Simulation summary

ScGa2AlO6 (space group R3) was studied in DFT (PBE) (remark: doubtful), where its reciprocal of the direction-averaged inverse hole effective mass equals 2.104 m0.
Within DFT (PBE), LuAlTa2O8 (space group P2) is found to have a reciprocal of the direction-averaged inverse hole effective mass of 1.931 m0.
Within WC, rhombohedral ZrSiC2 (space group #160) is found to have a reciprocal of the direction-averaged inverse hole effective mass of 0.769 m0.
Experimentally, unstrained SiC (6H, P63mc) has a hole mass of 1 m_e. Within DFT (PBEsol), 21R-SiC (space group R3m) (+6.75% shear strain between [11-20] and [1-100]) is found to have a reciprocal of the direction-averaged inverse hole effective mass of 0.623 m0, a strain-induced change in total energy of 27.89 meV/atom and a shear component of the stress tensor of 12.77 GPa.
When TiO2 (anatase, I41/amd) is measured, the hole mass is 0.8 m_e. Within DFT (PBE), fluorite titanium(IV) oxide (space group #225) is found to have a reciprocal of the direction-averaged inverse hole effective mass of 0.572 m0.
trigonal Mg3SSeTe (space group #156) was studied in PW91, where its reciprocal of the direction-averaged inverse hole effective mass equals 0.479 m0, its Voigt–Reuss–Hill shear modulus equals 15.67 GPa, its Hill-averaged Young's modulus equals 41.84 GPa, its single-crystal elastic constant C11 equals 68.25 GPa and its single-crystal elastic constant C12 equals 30.79 GPa.
Within DFT (PBE), rhombohedral Ga3AlO6 (space group #146) (at the lattice parameters of In3AlO6) (remark: doubtful) is found to have a reciprocal of the direction-averaged inverse hole effective mass of 2.276 m0.
Li3VO4 (space group Pnma) was studied in DFT (r2SCAN) (remark: doubtful), where its reciprocal of the direction-averaged inverse hole effective mass equals 4.029 m0.
Within DFT-LDA, orthorhombic Sr2ZrTiO6 (space group #38) (remark: doubtful) is found to have a reciprocal of the direction-averaged inverse hole effective mass of 1.374 m0.
Within DFT (PBE), trigonal SnGeSi2O8 (space group #156) (remark: doubtful) is found to have a reciprocal of the direction-averaged inverse hole effective mass of 2.444 m0.
Within DFT (PBEsol), ZrSiO4 (space group I41/amd) (+0.75% biaxial strain in the (001) plane) is found to have a reciprocal of the direction-averaged inverse hole effective mass of 2.190 m0, a strain-induced change in total energy of 1.217 meV/atom and a mean in-plane stress (negative in compression) of 2.722 GPa.
Within DFT (r2SCAN), monoclinic InZnSiN3 (space group #9) ((001) in-plane biaxial strain of -1.2%) is found to have a reciprocal of the direction-averaged inverse hole effective mass of 0.808 m0, a strain-induced change in total energy of 4.271 meV/atom and a mean in-plane stress (negative in compression) of -4.716 GPa.
Within DFT (PBEsol), ScInN2 (space group Cm) (-1.2% uniaxial strain along [100]) (remark: doubtful) is found to have a reciprocal of the direction-averaged inverse hole effective mass of 0.847 m0.
Within LDA (VWN), HfGeO4 (space group Cmmm) is found to have a reciprocal of the direction-averaged inverse hole effective mass of 1.725 m0.
CaCdCo4O8 (space group F-43m) was studied in DFT (PBE) (remark: doubtful), where its reciprocal of the direction-averaged inverse hole effective mass equals 5.958 m0.
Within DFT (PBEsol), tetragonal YGaAl2N4 (space group #111) (uniaxial [001] strain of -1%) is found to have a reciprocal of the direction-averaged inverse hole effective mass of 1.775 m0, a strain-induced change in total energy of 0.426 meV/atom and a uniaxial stress σ (positive in tension) of -1.049 GPa.
Within WC, Ruddlesden–Popper Li2SrNb2O7 (space group #139) is found to have a reciprocal of the direction-averaged inverse hole effective mass of 1.671 m0.
monoclinic InGaAl2P4 (space group #6) was studied in optB88-vdW, where its reciprocal of the direction-averaged inverse hole effective mass equals 0.347 m0.
cubic perovskite calcium metastannate (space group #221) was studied in DFT (PBEsol) (remark: doubtful), where its reciprocal of the direction-averaged inverse hole effective mass equals 0.996 m0.
Experimentally, unstrained CuCl (F-43m) has a hole mass of 2 m_e (experimental value from a literature table). Within r2SCAN+D3(BJ), wurtzite copper monochloride (space group #186) (uniaxial [1-100] strain of +1.6%, laterally clamped) is found to have a reciprocal of the direction-averaged inverse hole effective mass of 1.155 m0, a strain-induced change in total energy of 1.043 meV/atom and a uniaxial stress σ (positive in tension) of 1.065 GPa.
half-Heusler ScNiSb (space group F-43m) was studied in DFT-LDA (remark: doubtful: the gap is so narrow that the bands may be inverted), where its reciprocal of the direction-averaged inverse hole effective mass equals 0.340 m0.
Within DFT (PBE), MgSnZn2O4 (space group P-42m) (-1.6% uniaxial strain along [001]) (remark: doubtful) is found to have a reciprocal of the direction-averaged inverse hole effective mass of 1.686 m0.
Within SCAN, HfSiC2 (space group R3m) (remark: doubtful) is found to have a reciprocal of the direction-averaged inverse hole effective mass of 1.100 m0.
orthorhombic Cd3SSeTe (space group #44) was studied in DFT (r2SCAN), where its reciprocal of the direction-averaged inverse hole effective mass equals 0.247 m0.